| crystal | symmetry | functional | result | lab value |
|---|---|---|---|---|
| Mg2Ir2Ge | Immm | r2SCAN meta-GGA | nearest neighbours (Ir–Ge) 2.43 Å; nearest neighbours (Mg–Ir) 2.81 Å | - |
| C10H18O4S2 | P2_1/c | r²SCAN+rVV10 | mean Bader basin volume (C) 9.6 Å³; mean Bader basin volume (H) 6.5 Å³; mean Bader basin volume (O) 17.9 Å³; mean Bader basin volume (S) 6.2 Å³ | - |
| Ba-Mg-Au-Zn compound BaMgAu2Zn2 | P-3m1 | r2SCAN meta-GGA | volume 22.5 Å³ per atom | - |
| C8H13BaCoNO10 | P-1 | r²SCAN+U+rVV10 | site moments (Co) 2.57 μB | - |
| FNbO2 | Ima2 | HSE06 hybrid DFT | calculated least direct gap 3.74 eV; calculated band gap with spin-orbit coupling 3.73 eV | FNbO2 (alloy, Pm-3m): band gap 3.1 eV (diffuse reflectance), band gap 3.2 eV |
| Zn2In | Fd-3m | r2SCAN meta-GGA | energy of formation 0.10 eV per atom | - |
| Gd3FeO6 | Cmc21 | r²SCAN+U | field gradient Vzz (Fe) -5.17 ×10²¹ V/m²; field gradient's asymmetry (Fe) 0.25 | - |
| FMoO | C2/m | r²SCAN+U+rVV10 | elastic constant (C46) -41.4 GPa | - |
| Ni-Ir-Cu compound Ni12IrCu3 | P4/mmm | r2SCAN meta-GGA | mean Bader charge (Ni) 0.03 e; mean Bader charge (Ir) -0.50 e; mean Bader charge (Cu) 0.04 e | - |
| Sr-Ag-Au compound SrAg6Au6 | Immm | r2SCAN meta-GGA | interband ε2 (3 eV) 5.1; interband ε2 (5 eV) 4.7 | - |
| ordered W0.5Mo0.5Te1.5Se0.5 | P3m1 | r²SCAN+rVV10 | distance to the next valence band 0.10 eV | - |
| Ni2CoS4 | Imma | r2SCAN meta-GGA | mean Bader basin volume (Ni) 10.8 Å³; mean Bader basin volume (Co) 8.9 Å³; mean Bader basin volume (S) 17.9 Å³ | - |